Computed values

GaPSe4 in P-42c, S_Se, 1-in-32 replacement / DFT-LDA / theoretical widest gap in the density of states around EF 1.292 eV / theoretical energy separation between the highest filled and lowest empty states 1.292 eV
Y2C3N6 in C2/m, Lu_Y, 1-in-8 replacement / HISS (remark: doubtful: the cell isn't fully relaxed) / theoretical widest gap in the density of states around EF 4.146 eV / theoretical energy separation between the highest filled and lowest empty states 4.146 eV
AgBi3S5 in C2/m, Sb substituting for Bi (site 1 of 3), 1 in 18 / DFT (PBEsol) / theoretical widest gap in the density of states around EF 0.400 eV / theoretical energy separation between the highest filled and lowest empty states 0.400 eV; vs measured: undoped AgBi3S5 (C2/m): band gap 0.6 eV (polycrystal, 295 K, diffuse reflectance absorption edge)
PtPbBi6I12 in R-3, Br_I (3-fold site), 1-in-24 replacement / HSE06+D3(BJ) / theoretical widest gap in the density of states around EF 1.767 eV / theoretical energy separation between the highest filled and lowest empty states 1.767 eV
Ca4LuB3O10 in Cm, Al_B (site 2 of 2), 1-in-6 replacement / DSH / theoretical widest gap in the density of states around EF 7.741 eV / theoretical energy separation between the highest filled and lowest empty states 7.741 eV
Sr2CrNbO6 in C2/m, S substituting for O (5-fold site), 1 in 18 / GW (G0W0 from r²SCAN) (remark: not the ground state) / theoretical widest gap in the density of states around EF 2.519 eV / theoretical energy separation between the highest filled and lowest empty states 2.519 eV; vs measured: undoped Sr2CrNbO6 (Fm-3m): band gap 2.36 eV (diffuse reflectance)
Cu2HgSiS2Se2 in Fmm2 / r²SCAN+rVV10 / theoretical widest gap in the density of states around EF 0.561 eV / theoretical energy separation between the highest filled and lowest empty states 0.561 eV
SrHOBr in P6_3mc / PBEsol+D3 / theoretical widest gap in the density of states around EF 4.304 eV / theoretical energy separation between the highest filled and lowest empty states 4.304 eV